Calculated properties

orthorhombic AgCu2F5 (Cmcm, no. 63) | r²SCAN (remark: without LO-TO splitting) | ω_max(Γ) 528 cm⁻¹
MnVO4 (Cmcm) | r2SCAN+U (remark: has imaginary modes; without LO-TO splitting) | ω_max(Γ) 906 cm⁻¹
tetragonal O2Sr (I4/mmm, no. 139) | r²SCAN (remark: without LO-TO splitting) | ω_max(Γ) 928 cm⁻¹ [experiment: highest zone-centre phonon = 865 cm⁻¹ (powder, Raman)]
FeIn(AsO4)2 (I-4m2) | r2SCAN+U (remark: without LO-TO splitting) | ω_max(Γ) 918 cm⁻¹
monoclinic MnO5SrTa (C2/c, no. 15) | r2SCAN+U (remark: has imaginary modes; without LO-TO splitting) | ω_max(Γ) 890 cm⁻¹
CaLa2Te4 (P2/m) | r2SCAN+rVV10 (remark: without LO-TO splitting) | ω_max(Γ) 183 cm⁻¹
cubic N7OTi8 (Fm-3m, no. 225) | r²SCAN (remark: without LO-TO splitting) | ω_max(Γ) 674 cm⁻¹
rhombohedral P2S6Ti (R3, no. 146) | r2SCAN+rVV10 (remark: without LO-TO splitting) | ω_max(Γ) 583 cm⁻¹
orthorhombic In2S2Se2Sr (Cccm, no. 66) | r2SCAN+rVV10 (remark: without LO-TO splitting) | ω_max(Γ) 349 cm⁻¹
monoclinic GeSe3Sr (C2/m, no. 12) | r2SCAN+rVV10 (remark: without LO-TO splitting) | ω_max(Γ) 316 cm⁻¹
tetragonal Hf2O5S2Y2 (I4/mmm, no. 139) | r²SCAN (remark: without LO-TO splitting) | ω_max(Γ) 865 cm⁻¹
Cu3VTe3S (R3m) | r²SCAN (remark: without LO-TO splitting) | ω_max(Γ) 420 cm⁻¹
olivine-type GeMg2Se4 | r²SCAN (remark: without LO-TO splitting) | ω_max(Γ) 319 cm⁻¹
LiEuP4O12 (C2/c) | r²SCAN (remark: without LO-TO splitting) | ω_max(Γ) 1311 cm⁻¹
K2FeC4O4 (Fddd) | r²SCAN (remark: without LO-TO splitting) | ω_max(Γ) 1927 cm⁻¹
tetragonal Al2Gd2O7Sr (I4/mmm, no. 139) | r²SCAN (remark: has imaginary modes; without LO-TO splitting) | ω_max(Γ) 716 cm⁻¹
tetragonal Ba2OSe (P4/nmm, no. 129) | r2SCAN+rVV10 (remark: without LO-TO splitting) | ω_max(Γ) 409 cm⁻¹
rhombohedral InP2S6 (R3, no. 146) | r2SCAN+rVV10 (remark: without LO-TO splitting) | ω_max(Γ) 568 cm⁻¹
Zn3WN4 (Pmn21) | r²SCAN (remark: without LO-TO splitting) | ω_max(Γ) 889 cm⁻¹
hexagonal BCa3N3 (P6_3/m, no. 176) | r²SCAN (remark: without LO-TO splitting) | ω_max(Γ) 865 cm⁻¹
Rb2NaP (P63/mmc) | r2SCAN+rVV10 (remark: without LO-TO splitting) | ω_max(Γ) 183 cm⁻¹
Cu2Te2Se5 (C2/m) | r2SCAN+rVV10 (remark: has imaginary modes; without LO-TO splitting) | ω_max(Γ) 221 cm⁻¹
pyrite-type CdS2 (Pa-3, no. 205) | r²SCAN (remark: without LO-TO splitting) | ω_max(Γ) 498 cm⁻¹
orthorhombic B2BaS6 (Cmce, no. 64) | r²SCAN (remark: without LO-TO splitting) | ω_max(Γ) 721 cm⁻¹
orthorhombic CrF8Mn2Sr (Cmmm, no. 65) | r2SCAN+U (remark: without LO-TO splitting) | ω_max(Γ) 468 cm⁻¹
cubic GeO8Sr6 (Fm-3m, no. 225) | r²SCAN (remark: without LO-TO splitting) | ω_max(Γ) 494 cm⁻¹
cubic Cr4InMnSe8 (F-43m, no. 216) | r²SCAN (remark: without LO-TO splitting) | ω_max(Γ) 264 cm⁻¹
triclinic Fe3(SO4)2(OH)5·2H2O (P1, no. 1) | r2SCAN+U+rVV10 (remark: without LO-TO splitting) | ω_max(Γ) 3713 cm⁻¹
zinc-blende BrCu | r²SCAN (remark: without LO-TO splitting) | ω_max(Γ) 132 cm⁻¹ [experiment: highest zone-centre phonon = 135 cm⁻¹ (77 K, inelastic neutron scattering)]
InAl3Te4 (P63mc) | r2SCAN+rVV10 (remark: without LO-TO splitting) | ω_max(Γ) 434 cm⁻¹
orthorhombic MgP2 (Cmce, no. 64) | r²SCAN (remark: without LO-TO splitting) | ω_max(Γ) 463 cm⁻¹
orthorhombic OSiSr3 (Imma, no. 74) | r2SCAN+rVV10 (remark: without LO-TO splitting) | ω_max(Γ) 360 cm⁻¹